Calculated properties

Crystal; Space group; Case; Theory; Remark; Result; measured
TaNbPdSe6 (tantalum niobium palladium selenide); No. 8; -; MS-B86bl; -; density of states within about 0.2 eV of the Fermi level 0.153 states/eV per atom; -
intermetallic La2Au4AgSn3; No. 115; -; PET-OMat-S (machine-learned potential); without LO-TO splitting; top optical phonon 185 cm⁻¹; -
Au2CdGeS4; No. 38; -; MACE-MPA-0 (machine-learned potential); doubtful: it relaxed to a cell whose proportions differ from the given one's by over 8%; volume 24 Å³ per atom; -
Sn2GeTe6; No. 164; -; TPSS; -; density of states within about 0.2 eV of the Fermi level 0.600 states/eV per atom; -
C2H4N2O2; No. 14; under 6 GPa; PET-OMAD-S+D3(BJ) (machine-learned potential); -; volume 7 Å³ per atom; C2H4N2O2 (P21/c) at ambient pressure: volume = 8.97 Å³/atom (100 K, diffraction)
intermetallic Fe4Rh5Zn; No. 123; -; MACE-MPA-0 (machine-learned potential); -; "elastic constant C44 104.4 GPa; Poisson's ratio (Hill average) 0.347; longitudinal speed of sound in a polycrystal 5.350 km/s; transverse speed of sound in a polycrystal 2.591 km/s; elastic Debye temperature 361.7 K"; -
PbZrO3 (lead zirconium oxide); No. 38; -; EV93; -; mean electron mass 0.38 electron masses; -
CN2OSe2; P212121; at 2 GPa; rev-vdW-DF2; -; volume 16 Å³ per atom; -
intermetallic Fe5Pt2; No. 12; -; EAM (force field); -; "shear modulus (Hill average) 89.53 GPa; Young's modulus (Hill average) 238.7 GPa; Poisson's ratio (Hill average) 0.333; longitudinal speed of sound in a polycrystal 5.122 km/s; transverse speed of sound in a polycrystal 2.563 km/s; elastic Debye temperature 377.6 K"; -
TlNbO4; P2/c; -; DFT (PBEsol); doubtful; hole mass (harmonic mean over directions) 1.277 m_e; -
intermetallic TiAg2Al; No. 123; -; DFT (PBEsol); -; energy of formation -0.1 eV per atom; -
C4Br4S3; No. 2; -; rVV10; -; "shear modulus (Hill average) 6.16 GPa; Young's modulus (Hill average) 16.27 GPa; Poisson's ratio (Hill average) 0.320"; -